Calculated properties

r2SCAN gives Zr₃Co (Cmcm) (strained +0.75% in shear between [010] and [001]) a computed energy gap of 0.00 eV.
HSE03 predicts that Pb2SSe (I41/amd) (at 2 GPa) has a computed energy gap of 0.55 eV. Measurements on PbS0.5Se0.5 (alloy, Fm-3m) at ambient pressure find a band gap of 0.33 eV (300 K).
N12-SX gives SnIn₂Te₄ (R-3m) a computed energy gap of 0.00 eV.
evGW0@r2SCAN predicts that Ba3NiO4 (I4/mmm) has a computed energy gap of 2.52 eV.
CAM-B3LYP predicts that α-gallium oxide has a computed energy gap of 7.87 eV. As measured, it has a band gap of 5.1 eV (α, corundum).
evGW0@r2SCAN gives Ga₂AlInAs₃Sb (Cm) a computed energy gap of 1.08 eV.
HISS+SOC gives ZrSi2 (P6422) (on the lattice of TaSi2) a computed energy gap of 0.00 eV. In the lab, unstrained ZrSi2 (phase not stated) shows a band gap of 0 eV (metallic, no gap).
B3PW91 gives Li₂ZnSnSe₂Te₂ (C2) a computed energy gap of 1.99 eV.
HSE12+SOC gives TaTiN₂ (Pmma) (in the unit cell of TaMoN₂) a computed energy gap of 0.00 eV.
PBE0 predicts that MgPb₃Sn₂Te₆ (C2/m) (at a pressure of 4 GPa) (remark: doubtful: the k-mesh, or the interpolation on it, may be too coarse) has a computed energy gap of 1.13 eV.
HSE06 gives β-LiRhO₂ a computed energy gap of 3.37 eV.
HSE06+D3(BJ) gives Bi₃SbO₄F₄ (Cm) a computed energy gap of 4.36 eV.
HSE06 gives Ca₄TaNbP₆ (C2) a computed energy gap of 0.00 eV.
HISS predicts that RhAsSe (P213) has a computed energy gap of 1.93 eV.
HSE06 predicts that LaMo₂Ga₂C (P4/mmm) has a computed energy gap of 0.00 eV.
HISS gives Ba₂AgAuSb₂ (Pc) (+0.5% uniaxial deformation along [100]) a computed energy gap of 0.53 eV.
HSEsol predicts that barium zirconium sulfide (C2/m) has a computed energy gap of 0.94 eV. In the lab, BaZrS3 (distorted perovskite, Pnma) shows a band gap of 1.7 eV (powder, photoluminescence and diffuse reflectance).
evGW0@PBEsol predicts that lanthanum niobate (I4₁/a) (-3% uniaxial deformation along [001]) has a computed energy gap of 6.39 eV. When LaNbO4 (C2/c) is measured, the optical gap is 4.35 eV (from a fit that allows for excitons, at an unstated temperature, by diffuse reflectance, on a powder).
HSEsol gives wurtsalt ZnZrN2 (P3m1) (+1.5% biaxial strain in the (0001) plane) a computed energy gap of 3.17 eV.
HSE06+D3(BJ) gives laitakarite (Bi₄Se₃) (biaxial ε∥ = +1%, (0001) plane) a computed energy gap of 0.00 eV.
BLYP predicts that Ga2AlPSb2 (I-4m2) has a computed energy gap of 0.49 eV.
HSE06 predicts that NbWGe₂Si₂ (P4mm) has a computed energy gap of 0.00 eV.
HSE06 predicts that Ga2AlIn2As5 (R3m) (on the lattice of Ga2AlIn2Sb5) has a computed energy gap of 0.00 eV.
HSE06+D3(BJ) predicts that Sb₂Se₂Te (R3m) (+0.5% uniaxial deformation along [0001]) has a computed energy gap of 0.46 eV.
HSE06 predicts that SrIn₂PbCl₆ (R3) (in the unit cell of CaIn₂PbCl₆) has a computed energy gap of 3.92 eV.
HSE06 gives Cu2GeSTe2 (Imm2) (+3% uniaxial strain along [001]) a computed energy gap of 0.00 eV.
HISS+SOC gives Ga₅Al₂SbAs₆ (R3m) (+2% uniaxial deformation along [11-20]) a computed energy gap of 0.66 eV.
GAM gives vanadium dioxyfluoride (Imma) a computed energy gap of 0.30 eV.
PBEsol0 gives Ba2H2AtCl (P4mm) a computed energy gap of 4.71 eV.
HISS gives AcLuTe₃ (Cmcm) a computed energy gap of 0.98 eV.
GAM gives AlGa₃P₂N₂ (I4/mmm) a computed energy gap of 0.00 eV.
DD-r2SCANH gives ZrSe₂I₂ (C2/m) (+2% equibiaxial strain in (001), other strain components zero) a computed energy gap of 2.43 eV.